Simulation summary

NaMg4LaAs4 (P2/m)
functional: PET-OMat-S+D3(BJ) (machine-learned potential)
atomic volume: 23.3 Å³/atom

AgMg3 (P63/mmc)
functional: EAM (force field)
atomic volume: 21.1 Å³/atom

Ga4As3Sb (R3m)
functional: PET-OMAD-S (machine-learned potential)
atomic volume: 24.1 Å³/atom

HgAg3 (Pm-3m)
functional: CHGNet 0.3.0 (machine-learned potential)
atomic volume: 19.1 Å³/atom

hexagonal InGaO3 (P63/mmc)
functional: PET-MAD-S 1.6+D3(BJ) (machine-learned potential)
atomic volume: 11.4 Å³/atom
experimental value: volume = 11.42 Å³/atom (diffraction)

L12 TiPt3 (Pm-3m)
functional: PBE
atomic volume: 15.4 Å³/atom
experimental value: volume = 14.80 Å³/atom (diffraction)

InGa5Al2S8 (P3m1)
functional: PET-OMAD-S+D3(BJ) (machine-learned potential)
atomic volume: 20.8 Å³/atom

Ta2CN (P4/nmm)
functional: WC
atomic volume: 10.8 Å³/atom

Fe2NF2Cl (Pmmm)
functional: SevenNet-0 (machine-learned potential)
remark: not the ground state
atomic volume: 13.5 Å³/atom

MgSnO2 (Imma), ordered, space group Imm2
functional: r2SCAN
atomic volume: 17.0 Å³/atom

Ga5AlN4As2 (P3m1)
functional: PBEsol
atomic volume: 14.6 Å³/atom

PbZrO3 (Amm2), under uniaxial strain of -1.5% in the [010] direction
functional: PET-OMat-S (machine-learned potential)
atomic volume: 14.9 Å³/atom
experimental value: unstrained PbZrO3 (Amm2): volume = 14.36 Å³/atom (diffraction)